Task: estimate the PBEsol+U result for BaSrTi2O6 in Pm (at 6 GPa) (remark: doubtful).
Answer: calculated band gap 2.2 eV
Measurements on Ba0.5Sr0.5TiO3 (alloy, Pm-3m) find an optical gap of 3.96 eV (film).

Task: estimate the optB86b-vdW result for PbZnSe₂ in P3m1, No. 156.
Answer: volume 30 Å³/atom

Task: estimate the revPBE result for hexagonal Mg₂Ni in P6₂22, No. 180 ((101̄0) in-plane biaxial strain of -1.2%).
Answer: density of states within about 0.4 eV of the Fermi level 0.491 states/eV per atom

Q: What does GGA-PBEsol give for PdNiGeSi in Pmn2₁, No. 31?
A: The longest distance from Ni to its first shell of neighbours is 2.927 Å.

Q: What does WC give for FeCo₂NiB₂ in Cm, No. 8 ((010) in-plane biaxial strain of +2%)?
A: The spin polarisation near the Fermi level is -46.79 % and the largest spin moment on one atom is 1.957 μB.

Q: What does HSE06@PBE give for HgSO4 in F-43m (at 2 GPa)?
A: The calculated band gap is 3.9 eV.
As measured, HgSO4 (Pmn21) at ambient pressure has a band gap of 4.13 eV (298 K, UV-Vis-NIR transmittance).

Task: estimate the MACE-MPA-0 (machine-learned potential) result for ScPt₃ in Pm3̄m, No. 221 (keeping the ScGa₃ lattice).
Answer: shear modulus (Hill average) 65.30 GPa, Young's modulus (Hill average) 169.3 GPa, elastic constant C11 205.3 GPa, elastic constant C12 105.0 GPa, elastic constant C44 77.88 GPa and Poisson's ratio (Hill average) 0.296

Task: estimate the DFT-LDA result for 2H-SiGe.
Answer: longitudinal speed of sound in a polycrystal 6.438 km/s, transverse speed of sound in a polycrystal 3.902 km/s and elastic Debye temperature 468.6 K

Q: What does GGA-PBE give for a 2D slab of WSe₂?
A: The electron affinity is 3.6 eV.

Task: estimate the GGA-PBE result for Sn3PtS7Se in R3m (+1% uniaxial strain along [0001], other dimensions held).
Answer: hole mass (harmonic mean over directions) 0.893 m_e

Q: What does PBE+U give for AgNiVO₄ in Pnma, No. 62?
A: The volume is 12 Å³/atom.

Task: estimate the MACE-MPA-0 (machine-learned potential) result for CoNi3Si8 in Pm-3m (+1.5% biaxial strain in the (001) plane).
Answer: volume 13 Å³/atom

Q: What does revPBE give for RuCo5 in P2/m?
A: The net magnetic moment is 1.4 μB/atom.

Task: estimate the GGA-PBE result for HfTiC₂ in P4/mmm, No. 123.
Answer: volume 11 Å³/atom

Q: What does TPSS give for NbWAl₁₀ in R3̄, No. 148?
A: The density of states within about 0.4 eV of the Fermi level is 0.215 states/eV per atom.

Task: estimate the WC result for Li₃La in Pm3̄m, No. 221 (remark: doubtful: it includes the strain energy of another functional's geometry).
Answer: energy relative to the Fm-3m structure 79.55 meV/atom

Q: What does GGA-PBEsol give for CuGeSeTe in P4/mmm, No. 123 (remark: without LO-TO splitting)?
A: The highest zone-center phonon frequency is 149 cm-1.

Task: estimate the GGA-PBEsol result for Rb₂PtH₆ in Fm3̄m, No. 225.
Answer: density 4.138 g/cm³, mean distance to the nearest neighbour 1.949 Å, lattice constant a 8.421 Å and mean distance from the Rb site to its 12 nearest neighbours 3.013 Å

Q: What does GGA-PBE give for Pb2HfTiO6 in P4/mmm?
A: The lattice constant a is 4.088 Å, the lattice constant c is 8.082 Å, the density is 9.056 g/cm³, the mean distance to the nearest neighbour is 2.160 Å, the shortest distance from O to its first shell of neighbours is 1.927 Å and the longest distance from O to its first shell of neighbours is 2.114 Å.

Task: estimate the LDA+U result for Na₂O in Pn3̄m, No. 224.
Answer: lowest optical phonon at the zone centre (negative if imaginary) -47.39 cm⁻¹

Task: estimate the GGA-PBE result for BaSrZr2O6 in Pmm2 (remark: doubtful: it includes the strain energy of another functional's geometry).
Answer: formation energy -3.3 eV/atom

Task: estimate the GGA-PBE result for Al₅GaAs₄Sb₂ in P1, No. 1.
Answer: longest distance from As to its first shell of neighbours 2.525 Å

Task: estimate the r²SCAN result for CaVAsO₆ in Cm, No. 8.
Answer: formation energy -2.3 eV/atom

Q: What does PET-OMat-S (machine-learned potential) give for Fe₃CoB₄ in Pm, No. 6?
A: The shear modulus (Hill average) is 143.7 GPa and the Young's modulus (Hill average) is 364.8 GPa.

Task: estimate the GGA-PBEsol result for CoPtPdNi in Pmmm, No. 47.
Answer: lowest optical phonon at the zone centre (negative if imaginary) 131.1 cm⁻¹

Task: estimate the HSE06@PBE result for cubic double perovskite Ba₂YNbO₆ ((111) in-plane biaxial strain of +1%).
Answer: calculated band gap 4.7 eV
Experimentally, unstrained Ba2YNbO6 (Fm-3m) has a band gap of 3.8 eV (powder, diffuse reflectance).

Q: What does GGA-PBE give for Ta₂WN₃ in P6̄2m, No. 189?
A: The lowest optical phonon at the zone centre (negative if imaginary) is 144.7 cm⁻¹.

Q: What does GGA-PBE give for La₂YAl₃O₉ in P4/mmm, No. 123?
A: The formation energy is -3.2 eV/atom.

Q: What does WC give for WO₃ in P4/nmm, No. 129 ((001) biaxial strain, ε∥ = +1.6%, ε⊥ = 0) (remark: without LO-TO splitting)?
A: The highest zone-center phonon frequency is 976 cm-1.

Q: What does GGA-PBEsol give for zinc-blende SrO in F4̄3m, No. 216?
A: The volume is 21 Å³/atom.
When SrO (Fm-3m) is measured, the volume is 17.01 Å³/atom (diffraction).

Q: What does PET-OMAD-S (machine-learned potential) give for RbBSe₃ in P2₁/c, No. 14 ((100) in-plane biaxial strain of -0.8%)?
A: The volume is 26 Å³/atom.
Experimentally, unstrained RbBSe3 (P21/c) has a volume of 26.77 Å³/atom (diffraction).

Task: estimate the GGA-PBE result for ZrTaNb₄N₆ in P3m1, No. 156 ((0001) in-plane biaxial strain of -0.75%).
Answer: calculated band gap 0.0 eV